DFT results

Ca2ScNbO6 (space group R3) was studied in r2SCAN meta-GGA, where its ρ equals 4.18 g/cm³, its energy above the lowest-energy combination of other phases equals 19 meV atom⁻¹ and its cohesive energy (E_coh) equals 6.57 eV/atom.
Within r2SCAN meta-GGA, Li2PtSi2 (space group R-3m) (wavelength: 633, thickness: 10) is found to have a C* (CIE L*C*h) of 5, an α_sol (flat surface) of 47 %, a T_vis (10 nm film) of 25 % and a spectral bandwidth of optical hyperbolicity of 0.00 eV.
Within r2SCAN meta-GGA, Ba2Mg2SnN4 (space group Ibam) is found to have a ΔHf of -0.62 eV/atom.
Zr3Be2C4 (space group R-3m) was studied in r2SCAN+rVV10, where its α_sol (flat surface) equals 56 %, its plasmonic FOM (−Re ε/Im ε) at 633 nm equals 0.00 and its reflectivity at 633 nm equals 39 %.
Within linear response in PBEsol, Zr2TiN3 (space group P-3m1) is found to have a λep of 0.68.
Within PBE, from the Fermi surface, VRe2B4 (space group Immm) is found to have a mean free-carrier plasma frequency ωpl of 5.76 eV.
zinc indium sulfide (space group P3m1) was studied in r2SCAN+rVV10, where its theoretical EP at the smallest direct gap equals 0.85 eV.
Cu2MgHfSe4 (space group Pm) was studied in r2SCAN meta-GGA, where its V/N equals 20.9 Å³/atom.
Within an independent-particle absorption spectrum (r2SCAN+rVV10, shifted to HSE06's gap), RbTaB6O12 (space group R-3c) (gap: HSE06, wavelength: 173, thickness: 500) is found to have a theoretical absorption onset relative to the band gap of 0.01 eV, a refractive index at 173 nm of 2.65 and a refractive-index anisotropy at 173 nm of 0.083.
Within r2SCAN+rVV10, from the Fermi surface, Sr3RhPt2 (space group P63/mcm) is found to have a mean free-carrier plasma frequency ωpl of 3.67 eV.
Within HSE06 hybrid DFT, Ga2AlN3 (space group Cmc21) is found to have a V/N of 11.0 Å³/atom.
NbMo2Ga (space group P42/mmc) was studied in r2SCAN, from the optical spectrum, where its Drude plasma frequency equals 2.78 eV.
LiTiOF3 (space group P1) was studied in r2SCAN+D4, where its theoretical smallest direct gap equals 4.16 eV.
Within DFT (PBEsol), MgSn (space group P4/mmm) is found to have a ρ of 5.12 g/cm³ and an electronic density of states at the Fermi level N(EF) of 0.42 per eV per atom.
Within DD-r2SCANH with spin-orbit coupling, BaMgMo2O8 (space group P-3m1) is found to have a theoretical band gap of 7.56 eV.
MgPdZn2 (space group F-43m) was studied in r2SCAN meta-GGA, where its V/N equals 14.9 Å³/atom.
Within r2SCAN meta-GGA, KTiO2(OH) (space group Pmma) is found to have a ΔHf of -2.31 eV/atom.
Sr3Ca2SnS6 (space group C2/m) was studied in HSE06 hybrid DFT, where its theoretical band gap equals 2.71 eV.
Within r2SCAN+rVV10, Hg5P2Cl4 (space group I-4) is found to have a ρ of 6.21 g/cm³, an energy above the lowest-energy combination of other phases of 68 meV atom⁻¹ and a cohesive energy (E_coh) of 1.96 eV/atom.
Within r2SCAN's bands fitted to HSE06's (with spin-orbit coupling), GaPN2 (space group Pc) (temperature: 300, bands: hse06, carriers: holes, doping: 19) is found to have a bandgap of the input band structure (HSE06 with SOC) of 3.26 eV.
Within DFT (PBEsol), La2Mg (space group I4/mmm) is found to have an ωln of 6.8 meV, an intrinsic London penetration depth of 64 nm, a clean-limit coherence length of 64 nm, a relative width of the superconducting gap distribution on the Fermi surface of 32 % and a product λ⟨ω²⟩ of EPC constant and mean square phonon frequency of 69 meV².
brucite Mg(OH)2 (space group P-3m1) was studied in r2SCAN+rVV10, where its theoretical band gap equals 5.25 eV.
V3SbS6 (space group Cm) was studied in r2SCAN meta-GGA, where its V/N equals 18.9 Å³/atom.
Rb2TeI2Cl4 (space group I4/mmm) was studied in r2SCAN+rVV10 with independent particles and HSE06's gap, at long wavelengths, where its IPA birefringence Δn(0) in the static limit equals 0.409 and its long-wavelength refractive index (IPA) equals 2.19.
Within r2SCAN, averaged at 300 K, lithium gallate (space group I-42d) is found to have a mean hole effective mass mh* of 2.28 m_e.
In13N3 (space group R3m) was studied in r2SCAN+rVV10, where its V/N equals 22.3 Å³/atom.
Within r2SCAN meta-GGA, I-copper tungsten sulfide is found to have a ρ of 4.68 g/cm³, an energy above the lowest-energy combination of other phases of 2 meV atom⁻¹ and a cohesive energy (E_coh) of 4.49 eV/atom.
Within PET-OMAD, quasi-harmonic to first order (on a structure that the potential relaxed and DFT didn't), SrPtP2 (space group P2/m) is found to have a mean linear thermal expansivity at 300 K calculated with a machine-learned force field (MLFF) of 11.3 10⁻⁶/K, a mean αL (ML potential, 300–1000 K) of 11.9 10⁻⁶/K and an average Grüneisen parameter at 300 K from a machine-learning potential of 1.24.
Within r2SCAN meta-GGA, Nb4CrGe3 (space group I4/mcm) is found to have a V/N of 16.1 Å³/atom.
Measurements on Ba2YTaO6 (Fm-3m) find a band gap of 4.6 eV (powder, diffuse reflectance). Within HSE06 hybrid DFT, tetragonal barium yttrium tantalate is found to have a theoretical smallest direct gap of 5.08 eV.
rubidium tantalate (space group R3m) was studied in HSE06 with spin-orbit coupling, where its HSE06+SOC band gap indirectness (E_dir − Eg) equals 0.58 eV and its valley splitting Δv of the valence band edge at the HSE06 level equals 0.000 meV.
Measurements on CdTiO3 (phase not stated) find a band gap of 2.8 eV. Within HSE06 hybrid DFT, ferroelectric perovskite cadmium titanate (space group Pna21) is found to have a theoretical band gap of 3.98 eV.